crystal	symmetry	system	method	remark	result	observed
MgAg2SiTe4	I-42m	-	PET-OMat-S+D3(BJ) (machine-learned potential)	-	cell volume per atom 31 A^3/atom	-
MgZn2O3	P3m1	-	PET-OMAD-S+D3(BJ) (machine-learned potential)	-	cell volume per atom 12 A^3/atom	-
tetragonal Al4GaNAs4	I-4, #82	-	r2SCANh	-	cell volume per atom 19 A^3/atom	-
rhombohedral SnGe8C	R3m, #160	-	SCAN+rVV10	-	calculated E_g 0.0 eV	-
tetragonal BaMn2Sb2	I4/mmm, #139	uniaxial ε_[100] = +3%, ε_⊥ = 0	HSE06	not the ground state	calculated E_g 0.0 eV	unstrained BaMn2Sb2 (tetragonal ThCr2Si2-type, I4/mmm): band gap = 0.41 eV (four-probe electrical resistivity)
tetragonal Nb2Pt3	I4/mmm, #139	-	r2SCAN	-	cell volume per atom 16 A^3/atom	-
A-type Y2O3	-	-	PBEsol	-	ε(0) 20	Y2O3 (cubic, Ia-3): static permittivity = 15
Ca4Sc6O13	I-43m	-	MACE-MPA-0 (machine-learned potential)	-	shear modulus (VRH average) 16.92 GPa; aggregate Young's modulus Y (VRH) 46.80 GPa; C11 86.12 GPa; C12 57.05 GPa; C44 18.72 GPa; ν_H 0.383	-
trigonal Sn2HfS3Se3	P3m1, #156	-	HSE06+D3(BJ)	-	effective mass of electrons 0.45 m_e	-
monoclinic ScSb3Se4Te2	Cm, #8	-	LDA	-	calculated lowest direct bandgap 0.521 eV	-
trigonal CuAuTe2	P3m1, #156	-	r2SCAN	-	heat of formation 0.0 eV/atom	-
rhombohedral B5P3AsSb	R3m, #160	-	GFN1-xTB (tight binding)	-	incompressibility 154 GPa	-